DFT results

Task: estimate the MACE-MPA-0 (machine-learned potential) result for TiSi3C4 in P3m1, trigonal.
Answer: volume 11.3 A^3/atom

Task: estimate the PBE+D3 result for rhombohedral potassium iodate in R3m, rhombohedral (started as R3m).
Answer: volume 18.4 A^3/atom
In the lab, KIO3 (P1) shows a volume of 17.76 Å³/atom (diffraction).

Task: estimate the PBE result for Hf3WC4 in R-3m, rhombohedral (+1.2% biaxial strain in the (11-20) plane).
Answer: volume 12.1 A^3/atom

Task: estimate the PET-MAD-S 1.6 (machine-learned potential) result for Mo5B2Si (T2).
Answer: volume 12.6 A^3/atom
Experiment gives it a volume of 12.46 Å³/atom (diffraction).

Task: estimate the PBE+D3(BJ) result for TiMoSe4 in P-6m2, hexagonal.
Answer: volume 20.3 A^3/atom

Q: What does PBE+D3(BJ) give for SiSe2 in I-42d?
A: The volume is 24.9 A^3/atom.
In experiments on SiSe2 (Ibam), the volume is 28.28 Å³/atom (diffraction).

Q: What does vdW-DF give for nickel tungstate in P2/c, monoclinic (no spin)?
A: The volume is 11.0 A^3/atom.
Experiment gives NiWO4 (P2/c) a volume of 10.65 Å³/atom (diffraction).

Task: estimate the PET-MAD-S 1.6 (machine-learned potential) result for KYPt2Sb2 in Pmm2, orthorhombic.
Answer: volume 24.1 A^3/atom